Formula & Space group & Case & Method & Remark & Result & lab value \\
\hline
Zn$_4$Hg$_4$Se$_7$S & P1 & - & MACE-MPA-0 (machine-learned potential) & - & arithmetic mean of the Voigt and Reuss shear moduli 17.94 GPa; Hill-averaged Young's modulus 47.90 GPa; highest Gamma-point phonon wavenumber of the calculated cell 265.4 1/cm; ΔE$_{mix}$ vs. Pna21 HgZnS$_2$ and Pna21 HgZnSe$_2$ 2.130 meV/atom; VRH Poisson's ratio 0.335; polycrystalline longitudinal sound velocity 3.352 km s⁻¹ & - \\
LiK$_4$I$_5$ & R$\bar{3}$m & - & MACE-MPA-0 (machine-learned potential) & - & E$_f$ -1.54 eV atom⁻¹ & - \\
TiSn$_2$Se$_6$ & R$\bar{3}$ & - & LDA & doubtful: it relaxed to a cell whose proportions differ from the given one's by over 8%; without LO-TO splitting & highest optical phonon frequency at Γ 260 1/cm & - \\
GaNaGeSeS$_3$ & P1 & - & r2SCAN & - & unit-cell edge length a 6.152 Å; b 6.190 Å; c 6.313 Å; crystallographic density D$_x$ 3.217 g/cm³; mean NN distance 2.326 Å & - \\
ZnAg$_2$O$_2$ & Ibam & - & evGW0@r2SCAN & - & calculated lowest direct band-gap energy E$_{dir}$ 1.936 eV & - \\
PtIrW$_2$ & P4/mmm & - & r2SCAN & - & volume 15.0 Å³/atom & - \\
PtSnHf$_2$S$_8$ & C2/m & - & PBEsol & doubtful & directionally averaged hole effective mass (harmonic mean) 0.603 m0 & - \\
RhScLiSb & F$\bar{4}$3m & - & PBEsol & without LO-TO splitting & highest optical phonon frequency at Γ 379 1/cm & - \\
Bi$_2$GaScS$_6$ & Pm & - & r2SCAN & - & volume 25.1 Å³/atom & - \\
infinite-layer SrCuO2 & P4/mmm & - & MACE-MPA-0 (machine-learned potential) & - & volume 13.6 Å³/atom & - \\
Ag$_2$LiMg$_4$ & R$\bar{3}$m & - & PBEsol & - & mean density of states in a window of roughly ±0.2 eV centred on E$_F$ 0.377 states/eV per atom; arithmetic mean of the Voigt and Reuss shear moduli 18.39 GPa; Hill-averaged Young's modulus 48.90 GPa; c$_{11}$ 80.11 GPa; c$_{12}$ 39.26 GPa; c$_{13}$ 32.05 GPa & - \\
Ga$_3$NO$_3$ & R$\bar{3}$m & - & r2SCAN+rVV10 & - & calculated lowest direct band-gap energy E$_{dir}$ 2.465 eV & - \\
MnPd2In & Fm-3m & +1.5% biaxial strain in the (001) plane & MACE-MPA-0 (machine-learned potential) & - & E$_{strained}$ − E$_{unstrained}$ -0.004 meV/atom; average in-plane stress (tensile positive) 0.159 GPa & - \\
Pd5Ga & P-62m & - & mBEEF & doubtful & mean density of states in a window of roughly ±0.2 eV centred on E$_F$ 0.800 states/eV per atom & - \\
Ga$_2$In$_3$MgO$_8$ & Imm2 & - & MACE-MPA-0 (machine-learned potential) & - & volume 12.6 Å³/atom & - \\
Bi$_2$Te$_2$Se & Immm & - & HSE06 & - & calculated electronic band gap 0.49 eV & Bi2Te2Se (tetradymite, rhombohedral, R-3m): band gap = 0.26 eV (powder, 300 K, diffuse reflectance FT-IR) \\
TiAg$_2$Cs$_2$Te$_4$ & C222 & - & LDA & doubtful & orientationally averaged electronic relative permittivity ε$_r$,∞ 6.540; long-wavelength index of refraction (isotropic average) 2.557 & - \\
OsAgCsO$_4$ & I$\bar{4}$ & - & SCAN+rVV10 & - & directionally averaged hole effective mass (harmonic mean) 2.984 m0 & - \\
La$_2$CaSiN & P4/mmm & - & rev-vdW-DF2 & doubtful: it includes the strain energy of another functional's geometry & E$_f$ -0.87 eV atom⁻¹ & - \\
Ga$_4$Au$_3$Ag$_3$Ca$_2$ & Imm2 & - & LDA & - & E$_f$ -0.41 eV atom⁻¹ & - \\
GaAl2P3 & I-4m2 & at 0.5 GPa & v2-sregTM & - & calculated electronic band gap 1.68 eV & - \\
Ge4Si3C & P3m1 & - & HSE06 & without LO-TO splitting & highest optical phonon frequency at Γ 644 1/cm & - \\
Ti$_2$VHfN$_4$ & Pmmm & - & PBEsol & - & bulk modulus 292 GPa & - \\
NbScSr$_2$O$_6$ & Fm$\bar{3}$m & - & vdW-DF2 & without LO-TO splitting & highest optical phonon frequency at Γ 801 1/cm & - \\